Simulation summary

PN2Cl5 (P1) (under 1.5 GPa) was studied in r2SCAN+D3(BJ) (remark: doubtful), where its CBM effective mass equals 3.52 m_e.
Within GLLB-SC, WAlO4 (C2/m) (+1% biaxial strain in the (100) plane) (remark: doubtful) is found to have a CBM effective mass of 4.74 m_e.
LaCoGe (P4/nmm) (-0.75% biaxial strain in the (001) plane) was studied in mBEEF, where its magnetization M equals 0.13 μB/atom.
Cs2Zn2AsP (P-6m2) was studied in r2SCAN meta-GGA, where its strong-absorption onset (α = 10 μm⁻¹) equals 1.816 eV, its optical reflectivity at a wavelength of 589 nm equals 28.66 %, its n at 589 nm equals 3.148, its extinction coefficient κ (λ = 589 nm) equals 0.666, its n at 193 nm equals 1.517 and its extinction coefficient κ (λ = 193 nm) equals 1.646.
Within HSE06+D3(BJ), C8H9N3O2Se2 (P-1) is found to have a lowest zone-center optical phonon frequency (negative if imaginary) of 31.05 cm^-1.
In experiments on PbS (Fm-3m), the volume is 26.06 Å³/atom (250 K, diffraction). lead monosulfide (P63mc) was studied in rev-vdW-DF2, where its mean atomic volume equals 29.4 Å3/atom.
Ca2Ag (Pnma) was studied in r2SCAN meta-GGA, where its E_f equals -0.21 eV/atom.
In4Al3P6Sb (R3m) was studied in PET-OMat-S (machine-learned potential), where its mean atomic volume equals 25.2 Å3/atom.
BaSrMnZn2As2O2 (I4mm) (-0.5% biaxial strain in the (001) plane) was studied in r2SCAN meta-GGA, where its mean atomic volume equals 18.5 Å3/atom.
Within rev-vdW-DF2, VSnS2Se2 (Pm) is found to have a lattice parameter a of 5.764 Å, a b lattice parameter of 3.526 Å, a c of 6.479 Å, a density ρ of 4.941 g/cm^3, an average nearest-neighbor distance ⟨d_NN⟩ of 2.449 Å and an angle between the a and c axes of the conventional cell of 91.19 degrees.
Cd6Au (R-3) was studied in HSE12s (remark: without LO-TO splitting), where its top zone-centre optical mode equals 133 cm^-1.
Within r2SCAN meta-GGA, layered perovskite K2SrTa2O7 is found to have an orientationally averaged effective hole mass (harmonic average) of 1.940 m_e.
Within PBEsol+D3(BJ), LiNbO3-type zinc tin trioxide (+1.5% biaxial strain in (11-20), no Poisson relaxation) (remark: doubtful) is found to have an orientationally averaged effective hole mass (harmonic average) of 2.677 m_e.
Fe3Co3Ni2 (P4mm) (constrained to the Fe3Co3Pt2 lattice) was studied in DFT (PBEsol), where its electronic DOS in a window of about ±0.2 eV centered on the Fermi energy equals 1.105 states/eV per atom, its electron spin polarization in an energy window around E_F equals -72.64 %, its maximum site-projected spin moment equals 2.830 μ_B, its MAE (positive for easy axis) equals 0.111 meV atom⁻¹, its MAE density (easy axis if positive) equals 1.478 MJ/m³ and its atomic orbital magnetic moment (most magnetic element) equals 0.067 μ_B.
La5Y3Sb8 (R-3m) (biaxial ε_∥ = +1.5%, (0001) plane) was studied in HSE06 hybrid DFT, where its calculated E_gap equals 0.00 eV.
Within HSE06 hybrid DFT, Zn2Cd3Se3Te2 (R3m) is found to have a calculated direct band gap of 0.988 eV.
Nb2Ni2GeSi (Pmc21) was studied in DFT (PBEsol), where its calculated E_gap equals 0.00 eV.
Within r2SCAN meta-GGA, CoNi2 (C2/m) is found to have an electronic DOS in a window of about ±0.2 eV centered on the Fermi energy of 0.859 states/eV per atom, an electron spin polarization in an energy window around E_F of -68.64 % and a maximum site-projected spin moment of 1.906 μ_B.
Ta2MnSe4 (C2/m) (ferromagnetic alignment) was studied in optB86b-vdW, where its mean atomic volume equals 19.8 Å3/atom.
Within r2SCAN+D3(BJ), PdTeI2 (P21/m) (+1.5% shear, axes [100] and [010]) (remark: doubtful: this method may have relaxed the cell to another structure than the given one) is found to have an electronic DOS in a window of about ±0.2 eV centered on the Fermi energy of 0.071 states/eV per atom.
Within HSE06+D3(BJ), HfVSn2S8 (P3m1) (+1% biaxial strain in (0001), no Poisson relaxation) is found to have a magnetization M of 0.08 μB/atom.
Within PBEsol+SOC, PtNi15 (P-6m2) is found to have an electronic DOS in a window of about ±0.4 eV centered on the Fermi energy of 1.702 states/eV per atom, a maximum site-projected spin moment of 0.650 μ_B and a largest orbital moment magnitude on any atom of 0.063 μ_B.
Within DFT-LDA, LiZrIrSn (F-43m) is found to have an orientationally averaged effective hole mass (harmonic average) of 0.654 m_e, a Hill shear modulus of 81.30 GPa, an E_Hill of 208.8 GPa, a C11 of 231.9 GPa and a C12 of 126.0 GPa.
Within WC, Mg3Y3PtCu2 (P-62m) (under 4 GPa) is found to have an electronic DOS in a window of about ±0.2 eV centered on the Fermi energy of 0.984 states/eV per atom.
Within HSEsol, Ta2Mo3 (I4/mmm) is found to have a calculated E_gap of 0.00 eV.
Mn2Ta2CSi2 (I4/mmm) was studied in DFT (PBEsol), where its mean atomic volume equals 12.5 Å3/atom.
Within r2SCAN meta-GGA, Sr2HfTiO6 (Fm-3m) (at 10 GPa) (remark: doubtful) is found to have an orientationally averaged effective hole mass (harmonic average) of 1.163 m_e.
In the lab, unstrained C4H5BrN2O (P-1) shows a volume of 11.53 Å³/atom (293 K, diffraction). C4H5BrN2O (P-1) (-2% biaxial strain in the (001) plane) was studied in rVV10, where its mean atomic volume equals 10.6 Å3/atom.
AuZn (P21/m) was studied in r2SCAN meta-GGA, where its electronic DOS in a window of about ±0.2 eV centered on the Fermi energy equals 0.243 states/eV per atom.
Within sX-LDA, In5GaAs2Sb4 (Cm) is found to have a calculated E_gap of 0.00 eV.
As measured, unstrained CdSnO3 (ilmenite, R-3) has a band gap of 3.07 eV. Within HSE06 hybrid DFT, ilmenite-type cadmium metastannate (-1% [11-20] uniaxial strain) is found to have a calculated direct band gap of 2.902 eV, an energy relative to the unstrained structure of 0.730 meV atom⁻¹ and an applied uniaxial stress (σ > 0 for tension) of -1.786 GPa.
FeCo3Pt (P21/m) (at 12 GPa) was studied in DFT (PBEsol), where its magnetization M equals 1.53 μB/atom.